C5 Mo1 Ti4 (R-3m, No. 166) | GGA-PBE | density of states within about 0.2 eV of the Fermi level: 0.257 states/eV per atom
Co3 Fe4 Ni1 (P4/mmm, No. 123) | PET-OMat-S (machine-learned potential) | bulk modulus: 165 GPa
Ge5 Si1 (P-3m1, No. 164), ε_biax = -2% in the (0001) plane | r2SCAN meta-GGA | volume: 22 Å³ per atom
orthorhombic GeSe, ε_biax = -2.4% in the (100) plane | DFT-LDA | theoretical band gap: 0.0 eV [lab value: unstrained GeSe (Pnma): band gap 1.0 eV (single crystal, optical absorption)]